First-principles data

* TaW2Mo3 (space group Cmm2): GGA-PBEsol lattice constant a 3.160 Å, unit-cell parameter b 4.489 Å, cell length c 13.38 Å, mass per unit volume 14.64 g/cm3, mean distance to the closest neighbouring atom 2.710 Å, minimum distance between any two atoms 2.690 Å
* BiSrBaCl(110) surface (space group P4/mmm), film 13.2 angstroms in thickness: GGA-PBEsol ionization potential 3.29 eV
* Al$_5$InP$_6$ (space group P3m1), C on the P site ($\mathrm{C_{P}}$) (site 3 of 6), dopant: C, 4.17%: PBE0 calculated electronic gap between occupied and empty levels 0.000 eV
* Sn3SiGe4 (space group P-43m), Al substituting for Si, 1 in 4: GGA-PBEsol (remark: doubtful) mean density of states in a window of roughly ±0.4 eV centred on E$_F$ 0.125 states/eV per atom
* Fe$_2$Hf (space group Fd$\bar{3}$m), Zr on the Hf site ($\mathrm{Zr_{Hf}}$), dopant: Zr, 12.5%: r²SCAN mean density of states in a window of roughly ±0.4 eV centred on E$_F$ 0.475 states/eV per atom, spin polarisation near the Fermi level -0.04 %, total magnetization of the cell 29.31 μB, largest atomic spin magnetic moment 2.469 μB
* CrSiTe$_3$ (space group R$\bar{3}$): HSE (remark: doubtful: the step to a band edge, which was taken from another method's bands, may not hold here) calculated bandgap energy 0.95 eV; vs experiment: band gap = 0.4 eV (layered rhombohedral R-3, single crystal, 300 K, UV-visible absorption)
* D022 Pd$_3$Nb(100) surface (space group I4/mmm), film 5.8 angstroms in thickness: GGA-PBEsol mean density of states in a window of roughly ±0.2 eV centred on E$_F$ 0.935 states/eV per atom
* cinnabar-type HgSe(10$\bar{1}$0) surface, film 6.2 angstroms in thickness: r²SCAN ionization potential 5.73 eV; vs experiment: HgSe (F-43m): ionisation energy = 5.8 eV (photoelectric threshold)
* AuCoMn$_2$(110) surface (space group P4/mmm), film 8.4 angstroms in thickness: GGA-PBE (remark: not the ground state) work function φ 4.53 eV
* SnP3 (space group R-3m), neutral P vacancy, 32-atom cell, Sn-rich: LAK (remark: doubtful: it includes the strain energy of another functional's geometry) ΔE$_f$ 0.85 eV
* TaMoSe3Te (space group P3m1), Sb substituting for Se (site 2 of 3), 16.7% Sb: rev-vdW-DF2 lattice constant a 3.383 Å, cell length c 13.72 Å, mean dopant-site bond length (CN = 3) 2.968 Å, volumetric strain based on volume per atom 0.838 %
* ordered Hf$_{0.5}$Zr$_{0.5}$S$_{1.5}$Se$_{0.5}$ (space group P3m1), Cl on the S site ($\mathrm{Cl_{S}}$) (site 3 of 3), sublattice concentration 1/12: LDA (remark: doubtful) total magnetization of the cell 0.010 μB, largest atomic spin magnetic moment 0.001 μB
* TaSiC$_2$ (space group P3m1), neutral C vacancy ($\mathrm{V_{C}}$) (site 6 of 6), supercell size: 36 atoms: rVV10 mean density of states in a window of roughly ±0.4 eV centred on E$_F$ 0.342 states/eV per atom
* ordered CoGe$_{0.5}$Si$_{0.5}$(100) surface (space group C2/m), film 5.8 angstroms in thickness: r²SCAN mean density of states in a window of roughly ±0.2 eV centred on E$_F$ 0.697 states/eV per atom
* HfSiC2 (space group P3m1): HSE06@PBE calculated minimum vertical band gap 2.002 eV
* ordered Mg$_{0.5}$Zn$_{0.5}$Sn$_3$O$_4$, 2D slab: PBE+D3 (remark: doubtful: it includes the strain energy of another functional's geometry) mixing energy relative to isostructural MgSn$_3$O$_4$ and ZnSn$_3$O$_4$ sheets 0.533 meV/atom
* Mo$_2$W$_5$Ta (space group Pm), neutral W vacancy ($\mathrm{V_{W}}$) (next to 1 Mo, 1 Ta and 6 W), supercell size: 32 atoms: r2SCAN+D3(BJ)-ATM mean density of states in a window of roughly ±0.4 eV centred on E$_F$ 0.492 states/eV per atom
* MoGe$_2$, (001)-oriented slab, film thickness ~8 Å: GGA-PBE work function φ 4.36 eV
* WC-type TaC, neutral H interstitial ($\mathrm{H_{i}}$), supercell size: 36 atoms: r2SCAN+SOC mean density of states in a window of roughly ±0.4 eV centred on E$_F$ 0.616 states/eV per atom
* WSeS (space group P3m1), Bi substituting for Se (site 3 of 3), 16.7% Bi: HSE calculated electronic gap between occupied and empty levels 0.000 eV
* BiSr$_2$Cs$_5$Sb$_2$ (space group I4mm): GGA-PBE volume per atom 51.0 Å³ per atom
* NaBiTe2 (space group R3m), (11-20) surface, 10.5 Å film: PBE0@PBE calculated minimum vertical band gap 2.200 eV
* IrPtGeSi (space group P21/m), (010) surface, 3.6 Å film: LDA work function φ 4.81 eV
* GaAl$_2$P$_3$ (space group P3m1), Pb on the Al site ($\mathrm{Pb_{Al}}$) (site 2 of 2), sublattice concentration 1/8: revPBE+D3 (remark: doubtful: the moment doesn't fit the electron count, so bands are partly filled on this k-mesh) total magnetization of the cell 0.555 μB, largest atomic spin magnetic moment 0.095 μB